{"compound": "monoclinic HfZr₂MoC₂N₂", "space_group": "Pm", "system": "2/2 superlattice", "method": "PBEsol", "cell volume per atom [Å³ per atom]": 12.1}
{"compound": "Pt2NiPdGe2Si2", "space_group": "Pm", "system": "1 + 1 superlattice", "method": "MACE-MPA-0 (machine-learned potential)", "enthalpy of formation [eV per atom]": -0.51}
{"compound": "monoclinic AlGaPSb", "space_group": "Pm", "system": "1/1 superlattice", "method": "PBE", "D_calc [g cm⁻³]": 4.093, "mean nearest-neighbour distance [Å]": 2.466, "unit cell dimension a [Å]": 7.170, "unit-cell parameter b [Å]": 4.149, "unit cell dimension c [Å]": 7.205, "lattice angle β of the conventional cell [°]": 109.2}
{"compound": "monoclinic PdBrCl", "space_group": "P2/c", "system": "2/2 superlattice", "method": "rev-vdW-DF2", "electron effective mass [m0]": 0.68}
{"compound": "Sn2Ge2S4Se3Te", "space_group": "P3m1", "system": "2 + 2 superlattice", "method": "revPBE+D3(BJ)", "computed band gap Eg [eV]": 0.00}
{"compound": "rock-salt PbSe", "space_group": "Fm3̄m", "method": "PW91", "cell volume per atom [Å³ per atom]": 29.8, "expt.": "volume = 28.71 Å³/atom (diffraction)"}
{"compound": "orthorhombic TaVNb₂N₄", "space_group": "Pmm2", "system": "2/2 superlattice", "method": "SCAN", "near-Fermi-level density of states (DOS, window half-width ≈ 0.4 eV) [states/eV per atom]": 0.119}
{"compound": "hexagonal Ba₂AgAuBi₂", "space_group": "P6̄m2", "system": "1/1 superlattice", "method": "PET-OMAD-S (machine-learned potential)", "enthalpy of formation [eV per atom]": -0.71}
{"compound": "infinite-layer SrCoO₂", "method": "PBE", "enthalpy of formation [eV per atom]": -1.81}
{"compound": "WTe₂", "system": "ultrathin sheet, bilayer, one layer rotated by 180°, Te at the hollow site", "method": "HSE06", "computed band gap Eg [eV]": 1.61}
{"compound": "trigonal Sb₂TaNbC₄", "space_group": "P3m1", "system": "1/1 superlattice", "method": "r2SCAN+D3(BJ)", "cell volume per atom [Å³ per atom]": 18.4}
{"compound": "monoclinic Ba₂F₂BrCl", "space_group": "P2₁/m", "system": "2/2 superlattice", "method": "PBEsol", "cell volume per atom [Å³ per atom]": 23.5}
{"compound": "Ir", "method": "WC+SOC", "computed band gap Eg [eV]": 0.00, "expt.": "band gap = 0 eV (fcc, a metal, no gap)"}
{"compound": "tetragonal FePdNiPt", "space_group": "P4/mmm", "system": "2/2 superlattice", "method": "WC", "near-Fermi-level density of states (DOS, window half-width ≈ 0.4 eV) [states/eV per atom]": 0.959, "spin polarisation of the electronic states near the Fermi level [%]": -55.00, "largest local magnetic moment (spin contribution) [Bohr magnetons]": 3.215}
{"compound": "Mg2Pt2TlHgSi2", "space_group": "P3m1", "system": "1 + 1 superlattice", "method": "PBE", "D_calc [g cm⁻³]": 8.967, "mean nearest-neighbour distance [Å]": 2.668, "unit cell dimension a [Å]": 4.199, "unit cell dimension c [Å]": 10.91, "mean Hg–neighbor distance (11 nearest neighbors) [Å]": 2.957, "mean Tl–neighbor distance (11 nearest neighbors) [Å]": 3.434}
{"compound": "MoS₂", "system": "ultrathin sheet", "method": "rev-vdW-DF2", "ionization energy [eV]": 6.15}
{"compound": "tetragonal CsAlF₄", "space_group": "I4̄m2", "method": "PBEsol", "enthalpy of formation [eV per atom]": -3.23}
{"compound": "NbS₂", "system": "ultrathin sheet, bilayer, one layer rotated by 180°, S at the hollow site", "method": "LDA", "near-Fermi-level density of states (DOS, window half-width ≈ 0.2 eV) [states/eV per atom]": 0.817, "interlayer binding energy of the bilayer [J m-2]": 0.347}
{"compound": "orthorhombic Ti₄Si₂PbGe", "space_group": "Pmmm", "system": "1/1 superlattice", "method": "PET-MAD-S 1.6 (machine-learned potential)", "remark": "doubtful: the cell's symmetry or starting geometry may have kept it from a lower structure", "enthalpy of formation [eV per atom]": -0.28}
{"compound": "tetragonal NbW₂CrAsP", "space_group": "P4mm", "system": "1/1 superlattice", "method": "PET-OMat-S (machine-learned potential)", "enthalpy of formation [eV per atom]": -0.13}
{"compound": "trigonal AlInB₂N₄", "space_group": "P3m1", "system": "1/1 superlattice", "method": "WC", "direction-averaged hole mass mh (harmonic mean) [m0]": 0.847}
{"compound": "monoclinic Pb₂Sn₂S₂TeSe", "space_group": "Pm", "system": "1/1 superlattice", "method": "PET-OMat-S (machine-learned potential)", "Hill-averaged shear modulus GH [GPa]": 17.53, "Young's modulus (Voigt–Reuss–Hill average) [GPa]": 44.41}
{"compound": "orthorhombic ZrNbCN", "space_group": "Pmm2", "system": "4/4 superlattice", "method": "PBE", "enthalpy of formation [eV per atom]": -1.08}
{"compound": "LaScAl2O6", "space_group": "P4/mmm", "system": "1 + 1 superlattice", "method": "HSEsol", "computed band gap Eg [eV]": 3.41}